Task: estimate the DFT (PBEsol) result for CsCuSiTe2S in C2221.
Answer: compression modulus 13 GPa

Q: What does r2SCAN+rVV10 give for Ga2S3 in I-4?
A: The compression modulus is 43 GPa.
In experiments on Ga2S3 (Cc), the bulk modulus is 47 GPa (powder, high-pressure X-ray diffraction).

Task: estimate the r2SCAN+rVV10 result for BeGa2O4 in Pnma.
Answer: compression modulus 225 GPa

Q: What does r2SCAN+rVV10 give for Rh4Ge3Bi in R3?
A: The compression modulus is 92 GPa.

Task: estimate the r2SCAN meta-GGA result for Ni5B3 in I4/mcm.
Answer: compression modulus 271 GPa

Task: estimate the r2SCAN+rVV10 result for CoRhAl2 in Fm-3m.
Answer: compression modulus 191 GPa

Task: estimate the r2SCAN meta-GGA result for Yb3Al2Si3O12 in Ia-3d.
Answer: compression modulus 172 GPa

Q: What does r2SCAN meta-GGA give for Nd4SmTbTa2N8 in C2/m?
A: The compression modulus is 172 GPa.

Task: estimate the r2SCAN+U result for Ni13FeO14 in P-1.
Answer: compression modulus 210 GPa

Task: estimate the r2SCAN meta-GGA result for ThCr2Si2-type BaNi2As2.
Answer: compression modulus 70 GPa

Q: What does r2SCAN+rVV10 give for Cs2Ca6Au2PbSb3 in P4mm?
A: The compression modulus is 27 GPa.

Task: estimate the r2SCAN meta-GGA result for MgHfB4 in P6/mmm.
Answer: compression modulus 189 GPa

Q: What does r2SCAN+rVV10 give for CsHf2Zr2N5 in P-3m1?
A: The compression modulus is 165 GPa.

Task: estimate the r2SCAN meta-GGA result for Ca4Ru6O19 in I23.
Answer: compression modulus 106 GPa

Q: What does r2SCAN+rVV10 give for Gd2YHO3ClF in P-3m1?
A: The compression modulus is 60 GPa.

Q: What does r2SCAN meta-GGA give for SrCa2GeS4 in P3m1?
A: The compression modulus is 50 GPa.

Task: estimate the r2SCAN+rVV10 result for Sr2TeBr2 in P-3m1.
Answer: compression modulus 29 GPa

Task: estimate the r2SCAN meta-GGA result for Sc3AlO6 in R-3.
Answer: compression modulus 194 GPa

Task: estimate the r2SCAN+D4 result for GeI2 (germanium(II) iodide) in P-3m1.
Answer: compression modulus 16 GPa

Q: What does r2SCAN+rVV10 give for Cs12Zn5GeSe12 in P1?
A: The compression modulus is 18 GPa.

Q: What does r2SCAN meta-GGA give for Co3Rh2Pd4 in C2/m?
A: The compression modulus is 182 GPa.

Task: estimate the r2SCAN meta-GGA result for Al2C in R-3m.
Answer: compression modulus 130 GPa

Task: estimate the r2SCAN+rVV10 result for BaAgP in P63/mmc.
Answer: compression modulus 59 GPa

Task: estimate the r2SCAN+D4 result for Al4SbSiTe3 in C2/m.
Answer: compression modulus 28 GPa

Q: What does r2SCAN meta-GGA give for VCrCo2 in Fm-3m?
A: The compression modulus is 201 GPa.

Q: What does r2SCAN meta-GGA give for MgHg2CdGe2Si2P8 in P1?
A: The compression modulus is 77 GPa.

Q: What does r2SCAN+rVV10 give for Sr4GeTe2 in Pnma?
A: The compression modulus is 31 GPa.

Q: What does r2SCAN meta-GGA give for Heusler Ru2HfSn in Fm-3m?
A: The compression modulus is 218 GPa.

Task: estimate the DFT (PBEsol) result for inverse spinel dimagnesium titanate in Imma.
Answer: compression modulus 154 GPa
In experiments on Mg2TiO4 (cubic inverse spinel, Fd-3m), the bulk modulus is 152 GPa (ultrasonic measurements).

Task: estimate the r2SCAN+rVV10 result for Ag11Cd6HfSn5MoTe12Se12 in P1.
Answer: compression modulus 39 GPa

Task: estimate the r2SCAN meta-GGA result for Sr5PbIr4O18 in P1.
Answer: compression modulus 71 GPa

Q: What does r2SCAN+rVV10 give for K8Ag8Mg8HfSn7O32 in P1?
A: The compression modulus is 113 GPa.